Task: estimate the PBEsol result for VLiCs$_{2}$O$_{4}$ in Cmc2$_{1}$.
Answer: mean atomic volume 18.5 Å3/atom
When it is measured, the volume is 19.02 Å³/atom (diffraction).

Q: What does r2SCAN give for AlGaO$_{3}$ in Pmn2$_{1}$ (remark: doubtful)?
A: The orientationally averaged effective hole mass (harmonic average) is 2.433 m₀.